DFT results

KNbSe3 in R3m, #160 by GW (G0W0 from LDA) => calculated minimum direct band gap 1.259 eV
GaAl2P2As in Cm, #8 by SevenNet-0 (machine-learned potential) (remark: without LO-TO splitting) => ω_max(Γ) 396 1/cm
beta-silicon carbide by PW91 => calculated band gap Eg 1.41 eV; vs measured: band gap = 2.2 eV (3C, 298 K)
K5AgTe3 in P-62m, #189, P = 1 GPa by GGA-PBEsol => volume per atom 38.6 Å³/atom
chalcopyrite silver aluminum telluride, (001) plane strained biaxially by +2.25% by SCAN => harmonic mean of the directional hole effective masses 0.292 m_e
Bi2Se2Te, two-dimensional structure by GGA-PBEsol => average nearest-neighbor distance 2.926 Å, vertical distance between the top and bottom atoms 7.245 Å, a 4.194 Å, avg. NN distance at the Bi site (6 neighbors) 3.033 Å
spinel silicon nitride by MS2 => E_f -1.06 eV atom⁻¹; vs measured: formation enthalpy = -776 kJ/mol (powder, oxide melt drop solution calorimetry)
L12 TaIr3 by GGA-PBE => mean density of states in a window of roughly ±0.2 eV centred on EF 0.368 states/eV per atom, mean Fermi velocity ⟨vF⟩ 6.019 10⁵ m/s